Crystal  Space group  System  Method  Remark  Result  lab value
GeBi$_{2}$Te$_{4}$  R$\bar{3}$m, rhombohedral  uniaxial strain ∥ [0001]: -1%  DD-PBE0+SOC  doubtful: the gap is so narrow that the bands may be crossed or inverted  calculated lowest direct bandgap 0.074 eV  unstrained GeBi2Te4 (R-3m): band gap 0.18 eV
Al$_{2}$Ga$_{3}$AsSb$_{4}$  Imm2, orthorhombic  uniaxial strain ∥ [010]: +1.5%  AM05  -  calculated lowest direct bandgap 0.202 eV  -
chalcostibite copper antimony disulfide  -  -  HSE06 hybrid DFT  -  calculated lowest direct bandgap 1.605 eV  smallest direct gap 1.6 eV (300 K, optical absorption)
AlGa2PAs2  I-4m2  -  DFT-LDA  -  calculated lowest direct bandgap 1.167 eV  -
SnSeS$_{4}$  P2/m, monoclinic  4 GPa  LDA (VWN)  -  calculated lowest direct bandgap 1.475 eV  -
Al2SnSe  I-42d  -  HSE12s  -  calculated lowest direct bandgap 1.627 eV  -
In3AlAs3Sb  Pmm2  -  HSE06 hybrid DFT  -  calculated lowest direct bandgap 0.504 eV; G$_{H}$ 30.73 GPa; aggregate Young's modulus Y (VRH) 78.17 GPa; Poisson's ratio (Hill) 0.272; H$_{V}$ (empirical estimate) 4.640 GPa; longitudinal acoustic velocity (polycrystalline average) 4.324 km s⁻¹  -
Ca$_{3}$SrO$_{4}$  Pm$\bar{3}$m, cubic  +1% (001) biaxial strain  DFT (PBEsol)  -  calculated lowest direct bandgap 3.151 eV  -
cubic double perovskite BiLuBa$_{2}$O$_{6}$  -  -  DFT-LDA  -  calculated lowest direct bandgap 2.222 eV  -
CdCa$_{4}$Te$_{5}$  I4/mmm, tetragonal  -  r2SCAN+rVV10  -  calculated lowest direct bandgap 1.181 eV  -
HfPbK$_{2}$Te$_{4}$  P2/m, monoclinic  2 GPa  DD-PBE0  -  calculated lowest direct bandgap 0.856 eV  -
MoZnN$_{2}$  P6$_{3}$mc, hexagonal  +3% biaxial strain in (10$\bar{1}$0), no Poisson relaxation  HSE06 hybrid DFT  doubtful  calculated lowest direct bandgap 1.684 eV  -
Cs2Sr2PBi  P4mm  +3% biaxial strain in the (100) plane  DFT (PBEsol)  -  calculated lowest direct bandgap 0.746 eV  -
Ga$_{2}$ScN$_{3}$  Immm, orthorhombic  in the ScIn$_{2}$N$_{3}$ lattice  HSE06 hybrid DFT  -  calculated lowest direct bandgap 1.417 eV  -
C40 CrSi2  P6222  +3% uniaxial strain along [11-20]  WC  -  calculated lowest direct bandgap 0.471 eV  unstrained CrSi2 (P6222): smallest direct gap 0.67 eV (optical absorption)
2H-silicon carbide  -  -0.75% (11$\bar{2}$0) biaxial strain  DD-r2SCANH  -  calculated lowest direct bandgap 5.355 eV  unstrained SiC (3C, F-43m): smallest direct gap 6.0 eV (298 K)
MoSiGe  P3$_{2}$12, trigonal  6 GPa  HISS  -  calculated lowest direct bandgap 1.213 eV  -
LiRbBr$_{2}$  Immm, orthorhombic  uniaxial strain ∥ [100]: +1.5%  HSE06 hybrid DFT  -  calculated lowest direct bandgap 5.400 eV  -
BeSrSbH  P3m1, trigonal  -  DD-PBE0  -  calculated lowest direct bandgap 2.724 eV  -
AsSCl  P3m1, trigonal  in the SbSCl lattice  HSE06+D3(BJ)  -  calculated lowest direct bandgap 2.102 eV  -
wurtzite aluminum nitride  P6$_{3}$mc, hexagonal  -1.2% (10$\bar{1}$0) biaxial strain  HSE06 hybrid DFT  -  calculated lowest direct bandgap 5.726 eV  unstrained AlN (2H, P63mc): band gap 6.2 eV (direct)
RbNCO  R3m  -  DFT (PBEsol)  -  calculated lowest direct bandgap 4.594 eV  -
Ga7P2As3Sb2  R3m  -  HSE06 hybrid DFT  -  calculated lowest direct bandgap 0.335 eV  -
NaGaS2  P-3m1  on the lattice of NaInS2  r2SCAN meta-GGA  -  calculated lowest direct bandgap 2.108 eV  -
SnCa$_{3}$S$_{4}$  Pmmm, orthorhombic  in the Ca$_{3}$GeS$_{4}$ lattice  HSE06 hybrid DFT  -  calculated lowest direct bandgap 0.545 eV  -
CdHgZn2Se4  Cm  +1% uniaxial strain along [100]  MS2  -  calculated lowest direct bandgap 0.594 eV  -
AlP  P42/mnm  -3% uniaxial strain along [001]  HSE06 hybrid DFT  -  calculated lowest direct bandgap 3.125 eV  unstrained AlP (F-43m): smallest direct gap 3.62 eV
monoclinic Cu$_{2}$SiS$_{3}$  -  uniaxial strain ∥ [001]: +3.6%  LDA (VWN)  -  calculated lowest direct bandgap 0.907 eV  unstrained Cu2SiS3 (Cc): band gap 2.56 eV (powder)
Sr2CaO3  P-3m1  -  HLE17  -  calculated lowest direct bandgap 4.536 eV  -
MgCa$_{3}$PAsI$_{2}$  Pm, monoclinic  -  r2SCAN+rVV10  -  calculated lowest direct bandgap 1.789 eV  -
monoclinic copper germanium sulfide  -  +1.5% biaxial strain in (010), no Poisson relaxation  EV93  -  calculated lowest direct bandgap 0.362 eV  unstrained Cu2GeS3 (Cc): band gap 1.59 eV (exciton photoluminescence)
H2AlBr5  P1  -  r2SCAN+D3(BJ)  -  calculated lowest direct bandgap 4.905 eV  -